First-principles data

With PBEsol, we obtain for LaPtAl3 (space group I4mm) a V/N of 20.0 Å³ per atom.

In the lab, unstrained Sb2O3 (Fd-3m) shows a volume of 17.34 Å³/atom (diffraction). Calculations on antimony trioxide (space group P21/c, No. 14) (ε_biax = -3.6% in the (010) plane) with PET-OMat-S+D3(BJ) (machine-learned potential) yield a V/N of 15.7 Å³ per atom.

With Stillinger-Weber (force field), we obtain for Cd5SSe3Te (space group R3m) (at 8 GPa) a V/N of 24.9 Å³ per atom.

Calculations on MgIn3 (space group I4/mmm, No. 139) with r2SCAN+rVV10 yield a V/N of 23.9 Å³ per atom.